Task: estimate the HSE result for AlGeSe (R-3m).
Answer: calculated minimum vertical gap between the valence and conduction bands 1.37 eV

Q: What does G0W0 with spin-orbit coupling give for orthorhombic rubidium dibromoiodide (RbIBr<sub>2</sub>) (Pnma)?
A: The calculated E<sub>g</sub> is 3.92 eV.

Task: estimate the r²SCAN result for brannerite-type cadmium metavanadate (C2/m).
Answer: V/N 11.9 Å³ per atom
In the lab, it shows a volume of 12.01 Å³/atom (diffraction).

Q: What does r²SCAN give for tetragonal LaSnO<sub>2</sub>Cl (I4mm)?
A: The net spin moment is 0.00 μB per atom.